Simulation summary

Ga2Al2SbAs3 (Fmm2) (at 2 GPa) was studied in DFT (PBEsol), where its cell volume per atom equals 23.6 Å³ per atom.

Within DFT-LDA, CaTiO3 (R3m) is found to have a cell volume per atom of 11.2 Å³ per atom. Experimentally, CaTiO3 (Pnma) has a volume of 11.17 Å³/atom (298 K, diffraction).

Within SevenNet-0 (machine-learned potential), Ca2NCl (P-3m1) is found to have a cell volume per atom of 19.8 Å³ per atom.

Within optB88-vdW, Ga4PAsSb2 (Cm) (+0.8% biaxial strain in the (001) plane) is found to have a cell volume per atom of 26.6 Å³ per atom.

Within DFT (PBEsol), SrPt2BiP (I4mm) is found to have a cell volume per atom of 21.6 Å³ per atom.

BaSrTi2O6 (Fm-3m) (+0.5% biaxial strain in the (001) plane) was studied in DFT (r2SCAN), where its cell volume per atom equals 12.5 Å³ per atom.

In2AlN3 (P3m1) was studied in MACE-MPA-0 (machine-learned potential), where its cell volume per atom equals 14.2 Å³ per atom.

Within DFT (PBEsol), KNbO3 (Amm2) (-1.5% biaxial strain in the (100) plane) is found to have a cell volume per atom of 12.5 Å³ per atom. As measured, unstrained KNbO3 (Amm2) has a volume of 12.94 Å³/atom (diffraction).

SbAl (I41/amd) was studied in DFT (PBEsol), where its cell volume per atom equals 22.4 Å³ per atom. As measured, SbAl (F-43m) has a volume of 28.86 Å³/atom (diffraction).

Sn2Ge5Si5 (P3m1) was studied in DFT-LDA, where its cell volume per atom equals 22.5 Å³ per atom.

TlAl2CAs (P4mm) (+3% biaxial strain in the (001) plane) was studied in PET-OMat-S (machine-learned potential), where its cell volume per atom equals 21.7 Å³ per atom.

NbWSe4 (P-3m1) was studied in r²SCAN+D3(BJ), where its cell volume per atom equals 21.3 Å³ per atom.